Measurements on bulk SiO2 (P42/mnm) find an optical gap of 8.75 eV (single crystal, 290 K, optical absorption threshold). According to PW91, a (0001)-oriented α-quartz silicon(IV) oxide surface (5.5 Å film) has a theoretical E_g (direct) of 3.676 eV.
At the r²SCAN+SOC level, Al substituting for Ga in YSc2Ga2N5 in R-3m (1 in 6) shows a theoretical widest gap in the density of states around E_F of 1.303 eV and a theoretical electronic gap between occupied and empty levels of 1.303 eV.
At the DFT (r2SCAN) level, W2Ti in No. 12 shows an electronic DOS in a window of about ±0.2 eV centered on the Fermi energy of 0.873 states/eV per atom.
According to DFT (PBE), In6PAs3Sb2 in No. 156 has a compression modulus of 56 GPa.
At the PBE0@PBE level, the (100) facet of hafnium germanate (HfGeO4) in No. 65 (9.7 Å film) shows a theoretical band gap of 3.30 eV.
At the MACE-MPA-0 (machine-learned potential) level, Hf2TiSi3O12 in P2 shows an atomic volume of 16.0 Å³ per atom.
According to revPBE, a Sb substitutional on Te (SbTe) (site 2 of 4) in Sn4PbSeTe4 in No. 42 (1 in 12) (remark: doubtful: it includes the strain energy of another functional's geometry) has a substitution energy E_sub of 1.15 eV.
When the (110) surface of InSb (F-43m) is measured, the electron affinity is 4.59 eV (single crystal, (110) face, photoelectric threshold minus gap). According to vdW-DF-C09, the (110) surface of zinc-blende InSb in F-43m (13.8 Å film) has an electron affinity χ of 3.97 eV.
At the PET-MAD-S 1.6 (machine-learned potential) level, L1₂-ordered Pt3Ag shows a formation energy from the elements of 0.01 eV atom⁻¹.
According to PW91, a (0001)-oriented Ir2Co surface in No. 164 (19.1 Å film) (remark: doubtful: it includes the strain energy of another functional's geometry) has a γ_surf of 2.01 J m-2.
According to DFT (r2SCAN), NiFeMn in No. 47 has a theoretical band gap of 0.00 eV.
At the DFT (PBE) level, a neutral Ge antisite on the Si site (GeSi) in Mg4SiGe in No. 166 (under +1.6% of biaxial strain in the (0001) plane ({111} on the underlying cubic axes), 24-atom cell, from the pure elements) shows a formation energy E_f of -0.36 eV.